Calculations on CdMgZn2Se4 [P-42m] (+1.6% biaxial strain in the (110) plane) with HSE06@PBE yield a calculated E_gap of 1.92 eV.
Calculations on ordered In0.125Al0.875N [P3m1] with HSE06@PBE yield a calculated E_gap of 2.60 eV.
Calculations on GeSi2O6 [C2] (-2.4% biaxial strain in the (001) plane) with hybrid DFT (HSE06) yield a calculated E_gap of 6.82 eV.
Calculations on CO2 [C2/c] with DFT-PBEsol yield a calculated E_gap of 5.48 eV.
With rSCAN, we obtain for rock salt LaAs [Fm-3m] (+1% uniaxial strain along [111], other dimensions held) (remark: doubtful: so small a gap may close between the k-points) a calculated E_gap of 0.04 eV.
With rVV10, we obtain for Pb2SnGe [P-4m2] a calculated E_gap of 0.00 eV.
Calculations on Fe3CoMn2 [P3m1] with MS2 yield a calculated E_gap of 0.00 eV.
With DFT (LDA), we obtain for InB4N5 [R3m] a calculated E_gap of 0.00 eV.
Calculations on BaCl2 [Pnma] (-1.5% biaxial strain in the (100) plane) with hybrid DFT (HSE06) yield a calculated E_gap of 6.16 eV.
Calculations on TaNbCN [P3m1] with RPBE yield a calculated E_gap of 0.00 eV.
With GW (G₀W₀@PBE), we obtain for InAlPAs [Pmm2] a calculated E_gap of 1.40 eV.
Experiment gives unstrained Mo2GaC (P63/mmc) a band gap of 0 eV (a metal, no gap). Calculations on MAX-phase Mo2GaC (+1.5% biaxial strain in the (0001) plane) with DFT (LDA) yield a calculated E_gap of 0.00 eV.